DFT results

[DFT (r2SCAN)] cubic Cd1 Sr1 (Pm-3m): electron-phonon resistivity at 300 K = 19.6 uOhm cm
[DFT-PBEsol] hexagonal NbB2 (remark: doubtful): electron-phonon resistivity at 300 K = 8.5 uOhm cm; vs experimental value: resistivity = 32 μΩ cm (300 K)
[DFT (r2SCAN)] K (Im-3m), -1.6% biaxial strain in the (110) plane: electron-phonon resistivity at 300 K = 3.1 uOhm cm; vs experimental value: unstrained K (Im-3m): resistivity = 7 μΩ cm (273 K)
[DFT-PBEsol] tetragonal C1 Hf1 O1 Ti1 (P4/mmm), using the TiHfCN cell parameters: electron-phonon resistivity at 300 K = 20.2 uOhm cm
[DFT-PBEsol] NiAs-type SnCu (P6_3/mmc): electron-phonon resistivity at 300 K = 5.5 uOhm cm
[DFT-PBEsol] AlB2-type VB2 (P6/mmm): electron-phonon resistivity at 300 K = 7.6 uOhm cm; vs experimental value: resistivity = 13 μΩ cm
[DFT (r2SCAN)] hcp Sc, under 1.5 GPa pressure: electron-phonon resistivity at 300 K = 55.8 uOhm cm; vs experimental value: Sc (α, P63/mmc) at ambient pressure: resistivity = 56.2 μΩ cm (298 K)
[DFT-PBEsol] tetragonal C2 Ta1 Ti1 (P-4m2), using the TaSiC2 cell parameters: electron-phonon resistivity at 300 K = 17.6 uOhm cm
[DFT-PBEsol] rhombohedral Li3 Zn2 (R-3m): electron-phonon resistivity at 300 K = 13.8 uOhm cm
[DFT-PBEsol] B2 ScRu (Pm-3m): electron-phonon resistivity at 300 K = 7.8 uOhm cm
[DFT-PBEsol] hcp Zn (P63/mmc) (remark: doubtful): electron-phonon resistivity at 300 K = 5.4 uOhm cm; vs experimental value: resistivity = 5.8 μΩ cm (hcp, 293 K)
[DFT (r2SCAN)] B2 MgLa, uniaxial strain ε = -1% along [001]: electron-phonon resistivity at 300 K = 60.7 uOhm cm
[DFT (r2SCAN)] Cu3Au-type Pt3In: electron-phonon resistivity at 300 K = 21.4 uOhm cm
[DFT-PBEsol] cubic Hf3 N4 Zr1 (Pm-3m), using the Hf3TiN4 cell parameters: electron-phonon resistivity at 300 K = 8.9 uOhm cm
[DFT-PBEsol] AlB2-type LuB2 (P6/mmm): electron-phonon resistivity at 300 K = 9.5 uOhm cm
[DFT-PBEsol] B2 ZrRu (Pm-3m): electron-phonon resistivity at 300 K = 6.4 uOhm cm
[DFT-PBEsol] L12 TiPd3, +1.6% strain along the [001] axis, no transverse cell relaxation: electron-phonon resistivity at 300 K = 12.8 uOhm cm
[DFT-PBEsol] A15 V3Sb (Pm-3n) (remark: doubtful): electron-phonon resistivity at 300 K = 89.3 uOhm cm
[DFT-PBEsol] trigonal N2 Nb1 Ta1 (P-3m1), using the HfTaN2 cell parameters: electron-phonon resistivity at 300 K = 31.6 uOhm cm
[DFT-PBEsol] cubic C1 Ti1 (Fm-3m), using the ZrC cell parameters: electron-phonon resistivity at 300 K = 88.7 uOhm cm; vs experimental value: unstrained C1 Ti1 (NaCl type, Fm-3m): resistivity = 50 μΩ cm
[DFT-PBEsol] cubic Ta (Im-3m), ε_biax = +1% in the (001) plane, all other strains zero: electron-phonon resistivity at 300 K = 13.5 uOhm cm; vs experimental value: unstrained Ta (bcc, Im-3m): resistivity = 13.1 μΩ cm (300 K)
[DFT-PBEsol] TaWC2 (P-6m2): electron-phonon resistivity at 300 K = 30.8 uOhm cm
[DFT (r2SCAN)] fluorite-type CoSi2: electron-phonon resistivity at 300 K = 8.9 uOhm cm; vs experimental value: resistivity = 15 μΩ cm (fluorite, 298 K, approximate)
[DFT-PBEsol] ε-TiH2 (I4/mmm), +3.38% shear strain between [001] and [110]: electron-phonon resistivity at 300 K = 22.7 uOhm cm; vs experimental value: unstrained TiH2 (Fm-3m): resistivity = 71 μΩ cm (polycrystal, 298 K, AC impedance at 10 Hz)